Computed values

crystal; space group; method; volume [Å³ per atom]; measured
CsNaCdTe2; I-4m2; SCAN+rVV10; 36; -
monoclinic Au2SiS3; Cc; r2SCAN-L; 22; -
cubic Rb2AuBr; Fm-3m; HSEsol; 34; -
L10 FePt; P4/mmm; r²SCAN; 14; volume = 13.80 Å³/atom (diffraction)
orthorhombic Ni2Si; Pmmn; AM05; 11; Ni2Si (P63/mmc): volume = 10.22 Å³/atom (diffraction)
Mg2GeSiAs4; I-4; PBEsol; 24; -
MoAl; Pm-3m; PBEsol; 15; -
rhombohedral LiLuSi2O6; R-3; r²SCAN; 10; -
Mn2CoSn; F-43m; r²SCAN; 15; -
orthorhombic PtPdCo2Ni2; Imm2; r2SCAN+rVV10; 12; -
trigonal InGa5As6; P31m; r²SCAN; 24; -
tetragonal FrTl2TaO4; I-42m; MS1; 23; -